First-principles data

KF₃ (No. 127) by r2SCAN meta-GGA -> volume 15.6 Å³/atom
CsIrS₂ (No. 194) by r2SCAN meta-GGA -> volume 22.4 Å³/atom
Cu₄ZrS₄ (No. 121) by r2SCAN+rVV10 -> volume 18.1 Å³/atom
Li₅Ba₂Cu₄ (No. 160) by r2SCAN meta-GGA -> volume 25.1 Å³/atom
Na₃LuF₆ (No. 14) by r2SCAN meta-GGA -> volume 12.4 Å³/atom
NaAgBi₂S₄ (No. 12) by r2SCAN meta-GGA -> volume 23.0 Å³/atom
LiAu₂P (No. 141) by r2SCAN+rVV10 -> volume 19.7 Å³/atom
ZrNCl (No. 166) by r2SCAN+rVV10 -> volume 17.3 Å³/atom; vs experiment: volume = 17.29 Å³/atom (diffraction)
B2 YbRu by r2SCAN meta-GGA -> volume 18.5 Å³/atom
SrPr₂Pt₃ (No. 63) by r2SCAN+rVV10 -> volume 24.7 Å³/atom
SrHgO₂ (No. 166) by HSE06 hybrid DFT -> volume 20.4 Å³/atom; vs experiment: SrHgO2 (P3221): volume = 20.14 Å³/atom (diffraction)
L12 TiCo₃ (No. 221) by DFT (PBE) -> volume 11.7 Å³/atom; vs experiment: volume = 11.80 Å³/atom (diffraction)
Cu₂SiS₃ (No. 36) by HSE06 hybrid DFT -> volume 17.9 Å³/atom
Cd₂Ru(CN)₆ (No. 162) by r2SCAN+rVV10 -> volume 15.2 Å³/atom
NaInO₂ (No. 166) by r2SCAN+rVV10 -> volume 12.2 Å³/atom
NaZrReH₆ (No. 216) by r2SCAN meta-GGA -> volume 8.6 Å³/atom